Simulation summary

Formula; Space group; Functional; Calculated electronic band gap [eV]; observed
ScRu2Si2; I4/mmm; r2SCAN+rVV10; 0.00; -
La2ZnGe6; Amm2; r²SCAN; 0.00; -
RbBaInAs2; C2/m; HSE06; 1.73; -
B1 NaI; -; r2SCAN+rVV10; 4.46; optical gap 5.6 eV (lowest absorption peak)
YScS3; R3c; r2SCAN+rVV10; 2.32; -
CaSnP2Se6; P21; r²SCAN; 1.98; -
AgPbMgF5; P21/c; r²SCAN; 2.38; -
Cs2H(SH); I4/m; HSE06; 4.03; -